Q: What does DFT-r2SCAN give for HfW2CrN2 (P4mm)?
A: The average volume per atom is 11.8 Å3/atom.

Q: What does DFT (LDA) give for NaGaAs (C2/m)?
A: The average volume per atom is 20.9 Å3/atom.

Q: What does DFT-PBEsol give for GaO<sub>6</sub>Y<sub>3</sub> (Cmc2<sub>1</sub>) (+2.4% uniaxial strain along [100], other dimensions held)?
A: The E<sub>strain</sub> is 5.607 meV per atom and the uniaxial normal stress (compression negative) is 5.996 GPa.

Q: What does DFT-PBEsol give for MgCd3S2Se2 (R3m)?
A: The lowest optical-branch frequency at the BZ center (negative for an imaginary mode) is 29.94 1/cm.

Q: What does WC give for Cu<sub>2</sub>MgSSe<sub>3</sub>Si (Cm) (-1.6% biaxial strain in the (001) plane)?
A: The hole effective mass (harmonic mean over directions) is 0.456 m0.

Q: What does DFT-PBEsol give for wurtzite AlAs (P6<sub>3</sub>mc) (+2% uniaxial strain along [0001], other dimensions held)?
A: The electron effective mass m* is 0.29 m0.
Experimentally, unstrained AlAs (F-43m) has an electron mass of 0.71 m_e (density-of-states, X minimum).

Q: What does optB88-vdW give for MnFePtPd (Imm2)?
A: The magnetic moment is 0.00 Bohr magnetons per atom.

Q: What does optB88-vdW give for Rb2Sc2Bi2Te (I4/mmm) (on the lattice of Rb2Sc2Bi2Se)?
A: The N(E) within ~0.2 eV of E<sub>F</sub> is 0.239 states/eV per atom.

Q: What does r²SCAN+D4 give for AgBC<sub>4</sub>P<sub>4</sub> (P-43m)?
A: The average volume per atom is 26.9 Å3/atom.

Task: estimate the SevenNet-l3i5 (machine-learned potential) result for MnO<sub>6</sub>SrW (P312).
Answer: B<sub>0</sub> 91 GPa

Task: estimate the DFT-PBEsol result for C<sub>3</sub>Hf<sub>2</sub>OZr<sub>2</sub> (R-3m) (at 15 GPa).
Answer: average volume per atom 11.6 Å3/atom

Q: What does SOGGA give for Ge<sub>4</sub>S<sub>2</sub>SeSn<sub>4</sub>Te<sub>5</sub> (P2/m)?
A: The average volume per atom is 25.2 Å3/atom.

Task: estimate the HSE06+D3 result for CClN (Pmmn) (at 1.5 GPa).
Answer: maximum first-shell bond length around nitrogen 1.156 Å and relative volume variation -14.30 %

Q: What does SevenNet-l3i5 (machine-learned potential) give for Cu<sub>2</sub>Se<sub>3</sub>SnTeZn (Cm) (remark: without LO-TO splitting)?
A: The highest-frequency Γ mode without LO–TO splitting is 206 1/cm.

Task: estimate the MACE-MPA-0 (machine-learned potential) result for AlMg<sub>2</sub>Ni<sub>2</sub> (Immm).
Answer: average volume per atom 15.6 Å3/atom

Q: What does DFT-r2SCAN give for Fe<sub>2</sub>Ta (Fd-3m)?
A: The N(E) within ~0.2 eV of E<sub>F</sub> is 0.969 states/eV per atom, the spin polarization P close to the Fermi level is 35.99 %, the G<sub>H</sub> is 101.9 GPa, the VRH Young's modulus is 261.2 GPa, the elastic stiffness constant C<sub>11</sub> is 304.8 GPa and the elastic stiffness constant C<sub>12</sub> is 146.8 GPa.
In experiments on Fe2Ta (P63/mmc), the Young's modulus is 282 GPa (nanoindentation).